optB88-vdW predicts that ScS (P63/mmc, hexagonal) has an electronic density of states near the Fermi level (within about 0.2 eV) of 0.603 states/eV per atom and a mean Fermi speed of 3.923 10⁵ m/s. SOGGA gives MoWAl (I4mm, tetragonal) a resistivity–mean free path product in the basal plane of 12.29 10⁻¹⁶ Ω m² and a ρλ along the c-axis of 6.936 10⁻¹⁶ Ω m². LDA gives Rb7LiO4 (P-43m) a hole conductivity effective mass (directional harmonic mean) of 3.075 m_e. r2SCAN+rVV10 gives MnCu5 (Cmmm) a magnetic moment per atom of 0.70 μB per atom. PBEsol+D3(BJ) predicts that 2H-SnS2 (P-3m1, trigonal) (uniaxial strain ∥ [11-20]: +2.4%) has a calculated lowest direct bandgap of 1.578 eV. As measured, unstrained SnS2 (P-3m1) has a smallest direct gap of 2.88 eV (optical measurement). r2SCAN gives CoSi (Pnma) (-1.2% biaxial strain in the (001) plane) a cell volume per atom of 11.2 Å³/atom. GFN1-xTB (tight binding) gives SnSi3Ge6 (Cm) (at 4 GPa) (remark: without LO-TO splitting) a top zone-centre optical mode of 382 1/cm. r2SCAN predicts that YZr4O9 (P1) (at 5 GPa) has a maximum first-shell bond length around oxygen of 2.697 angstrom and a (V − V0)/V0 of -2.376 %. r2SCAN+rVV10 gives Hf2TiS3Se3 (R3, rhombohedral) a conduction-band effective mass of 0.65 m_e. PBEsol gives La4Al2O (I4/mmm) a bulk modulus B0 of 56 GPa. GLLB-SC gives MgSnF6 (Fm-3m, cubic) (under an applied pressure of 16 GPa) a calculated energy gap of 10.71 eV. HSE06 predicts that alpha-SnS (Pnma, orthorhombic) (remark: doubtful: the result may owe much to the strain of another method's geometry) has a calculated energy gap of 1.35 eV. Experiment gives it a band gap of 1.08 eV (300 K, optical absorption).